Q: What does r²SCAN+rVV10 give for CrNb2S6 [C2/m, #12]?
A: The volume per atom is 19.8 A^3/atom.

Task: estimate the r²SCAN result for CaRhAsF [P4/nmm, #129].
Answer: volume per atom 16.5 A^3/atom

Q: What does r²SCAN give for Ba5Pd2Bi [I4/mcm, #140]?
A: The volume per atom is 38.2 A^3/atom.

Q: What does r²SCAN+U give for MgFe2NbO6 [P1, #1]?
A: The volume per atom is 10.8 A^3/atom.

Task: estimate the r²SCAN result for Zr3Ti3N [Fd-3m].
Answer: volume per atom 17.6 A^3/atom

Task: estimate the r²SCAN result for Li6NI2F [Pmmn, #59].
Answer: volume per atom 17.6 A^3/atom

Task: estimate the r²SCAN result for PbVTeO6 [P-31c, #163].
Answer: volume per atom 13.8 A^3/atom

Q: What does r²SCAN+rVV10 give for KNbBr6 [C2/c, #15]?
A: The volume per atom is 32.0 A^3/atom.

Task: estimate the r²SCAN result for Rb2Zr(AsO4)2 [P-3, #147].
Answer: volume per atom 18.4 A^3/atom

Task: estimate the r²SCAN result for Ba2In2Al [C2/m, #12].
Answer: volume per atom 35.1 A^3/atom

Q: What does r²SCAN give for BiF4 [I41/amd, #141]?
A: The volume per atom is 14.2 A^3/atom.

Task: estimate the r²SCAN result for Ca2Ag2Ga [Immm, #71].
Answer: volume per atom 23.6 A^3/atom

Task: estimate the r²SCAN+rVV10 result for Cs2Zn3GeAs4 [C222, #21].
Answer: volume per atom 25.6 A^3/atom

Q: What does r²SCAN+rVV10 give for EuY2Te4 [P2/m, #10]?
A: The volume per atom is 35.2 A^3/atom.

Task: estimate the r²SCAN+rVV10 result for SrCd2Cl6 [P-31m, #162].
Answer: volume per atom 27.0 A^3/atom

Task: estimate the r²SCAN+rVV10 result for Y4GeAsTe2 [P2/m, #10].
Answer: volume per atom 27.0 A^3/atom

Task: estimate the r²SCAN result for CdHF3 [P21/c, #14].
Answer: volume per atom 10.9 A^3/atom

Q: What does r²SCAN+rVV10 give for Sr3GaAs3 [Cmce]?
A: The volume per atom is 28.4 A^3/atom.
In experiments on Sr3GaAs3 (Pnma), the volume is 28.54 Å³/atom (200 K, diffraction).

Q: What does r²SCAN+rVV10 give for Sr3InO [C2/m, #12]?
A: The volume per atom is 32.3 A^3/atom.

Q: What does r²SCAN+rVV10 give for K2ErBiSe4 [P2/m, #10]?
A: The volume per atom is 28.9 A^3/atom.

Task: estimate the r²SCAN result for Ni5Pt4 [I4/mmm].
Answer: volume per atom 12.9 A^3/atom

Q: What does r²SCAN give for Fe7Al2 [P-3m1]?
A: The volume per atom is 12.1 A^3/atom.

Q: What does r²SCAN give for Sc2Ir3Al9 [Cmcm]?
A: The volume per atom is 15.9 A^3/atom.

Q: What does r²SCAN give for Cu3(PF6)F6 [Im-3m, #229]?
A: The volume per atom is 13.3 A^3/atom.

Task: estimate the r²SCAN result for HoZnSn2 [P4/nmm, #129].
Answer: volume per atom 22.8 A^3/atom

Q: What does r²SCAN+rVV10 give for CsSb2S4 [P-1]?
A: The volume per atom is 28.1 A^3/atom.

Q: What does r²SCAN give for CaLaC [C2/m, #12]?
A: The volume per atom is 31.4 A^3/atom.

Q: What does r²SCAN give for ordered Zn7Ga0.5Al0.5 [P4/mmm, #123]?
A: The volume per atom is 14.7 A^3/atom.

Task: estimate the r²SCAN result for beta-BeCl2.
Answer: volume per atom 22.1 A^3/atom
Experiment gives BeCl2 (I41/acd) a volume of 21.09 Å³/atom (diffraction).

Q: What does r²SCAN+rVV10 give for ordered YTe0.8Se0.2 [I4/mmm, #139]?
A: The volume per atom is 28.0 A^3/atom.

Q: What does r²SCAN+rVV10 give for CPO-27-Ni (C8H2Ni2O6)?
A: The volume per atom is 23.6 A^3/atom.

Task: estimate the r²SCAN result for Tc3Pd [P63/mmc, #194].
Answer: volume per atom 14.3 A^3/atom